Formula, Symmetry, System, expt., Theory, Remark, Volume [Å³ per atom]
CaHfO2S, "P4/mmm, tetragonal", -, -, GGA-PBE, -, 17.1
Sc4Al3N7, R-3m, R-3m order with 29% unlike pairs, -, GGA-PBEsol, -, 10.0
InGa2AlSb4, "Pm, monoclinic", -, -, GGA-PBE, -, 31.5
lead metaniobate, "R3, rhombohedral", -1% isotropic strain within the (0001) plane, unstrained PbNb2O6 (R3m): volume 13.62 Å³/atom (diffraction), GGA-PBE, -, 14.0
fluorite-type scandium dihydride, "Fm-3m, cubic", -, volume 9.12 Å³/atom (diffraction), r²SCAN, -, 9.0
cubic gallium nitride, -, -1.2% isotropic strain within the (001) plane, unstrained GaN (P63mc): volume 11.52 Å³/atom (diffraction), GGA-PBEsol, -, 11.2
ScCd2, P6/mmm, at 3 GPa, -, r²SCAN, -, 20.7
Au3Fe, "C2/m, monoclinic", -, -, SevenNet-0 (machine-learned potential), doubtful: it relaxed to a cell whose proportions differ from the given one's by over 8%, 16.7
Co2NiSi6, "P-3m1, trigonal", P = 8 GPa, -, GFN1-xTB (tight binding), -, 13.3
KSn2I5, I4/mcm, -, -, GGA-PBE, -, 40.7
Cd4S2SeTe, Pm, at 2 GPa, -, GGA-PBEsol, -, 26.9
zirconium germanate, "Pmmn, orthorhombic", -, ZrGeO4 (I41/a): volume 10.41 Å³/atom (diffraction), r²SCAN, -, 10.7
Cu2AlGaO4, Imm2, -0.5% biaxial strain in the (001) plane, -, GGA-PBEsol, -, 10.4
PbTe, Fm-3m, -, volume 33.73 Å³/atom (diffraction), GGA-PBE, -, 35.4
LaB12Pb, "P4/mmm, tetragonal", -1% isotropic strain within the (001) plane, -, PET-MAD-S 1.6 (machine-learned potential), -, 10.3
Ge2SiC, "Pmm2, orthorhombic", P = 2.5 GPa, -, GGA-PBEsol, -, 16.2
sodium lanthanum titanate, "Fm-3m, cubic", -, -, SevenNet-0 (machine-learned potential), -, 11.9
In2Ga3Sc3N8, Pm, -, -, GGA-PBEsol, -, 13.4
PtAu, "R-3m, rhombohedral", -, -, MACE-MPA-0 (machine-learned potential), -, 16.7
Nb2Cu3Ag, "R-3m, rhombohedral", -, -, DFT-LDA, -, 13.9
SnGeS2, "Cm, monoclinic", -, -, PW91, -, 23.1
TaNb2N3, P-3m1, at 10 GPa, -, GGA-PBE, -, 10.5
CdHgSe2, "P-4m2, tetragonal", P = 1 GPa, -, DFT-LDA, -, 27.1
Be3CdS2Se2, "R3m, rhombohedral", -, -, PET-OMat-S (machine-learned potential), -, 18.4